DFT results

Hf4MoPd (P4/mmm, no. 123) was studied in MACE-MPA-0 (machine-learned potential), where its elastic constant C44 equals 48.75 GPa, its Hill-averaged Poisson ratio equals 0.358, its longitudinal wave speed cL in a polycrystal equals 3.816 km s⁻¹, its S-wave velocity of the polycrystalline material equals 1.792 km s⁻¹ and its θD^el equals 222.5 K.
Within r²SCAN, the (100) KNaLaNbO5 surface (P4/nmm, no. 129) (8.6 Å thick film) is found to have an EA of 1.07 eV.
Within GGA-PBEsol, a Cl-on-Se substitution (Cl_Se) (6-fold site) in K2PbZrSe4 (P2/m, no. 10) (1 out of 16) is found to have a theoretical energy gap between occupied and unoccupied states of 0.076 eV.
dititanium trioxide (Pbcn, no. 60) was studied in GGA-PBEsol, where its average volume per atom equals 9.9 Å³ per atom. When Ti2O3 (R-3c) is measured, the volume is 10.44 Å³/atom (diffraction).
Y2Ni3ZnGa4 (P-4m2) was studied in r²SCAN, where its electronic DOS in a window of about ±0.4 eV centered on the Fermi energy equals 0.591 states/eV per atom.
Within r²SCAN, Li2UN2 (P-3m1, no. 164) is found to have an electronic DOS in a window of about ±0.2 eV centered on the Fermi energy of 0.236 states/eV per atom, a spin polarization around the Fermi energy of 99.96 % and a largest atomic spin magnetic moment of 1.595 μ_B.
Within GGA-PBEsol, the (11-20) LuLaO2 surface (R-3m, no. 166) (6.7 Å thick film) is found to have an electronic DOS in a window of about ±0.2 eV centered on the Fermi energy of 0.549 states/eV per atom.
Mn3NiSe6 (R-3, no. 148) was studied in r²SCAN (remark: doubtful), where its electronic DOS in a window of about ±0.4 eV centered on the Fermi energy equals 0.379 states/eV per atom, its spin polarization around the Fermi energy equals 68.48 % and its largest atomic spin magnetic moment equals 3.546 μ_B.
Within r2SCAN+D3(BJ), AlIn3Ga6P10 (P1, no. 1) is found to have a harmonic mean of the directional hole effective masses of 0.277 mₑ.
Ba2CrNbO6 (Fm-3m) was studied in PBEsol+U (remark: not the ground state), where its total magnetic moment per atom equals 0.30 μB/atom.
Y3RhAlIn2Ge2 (Ama2) was studied in r2SCAN+rVV10, where its E_f equals -0.90 eV atom⁻¹.
Within GGA-PBEsol, As substituting for O (4-fold site) in Bi3InO6 (R-3) (1 in 24) is found to have a net magnetic moment of the simulation cell (spin only) of 1 μ_B and a largest atomic spin magnetic moment of 0.298 μ_B.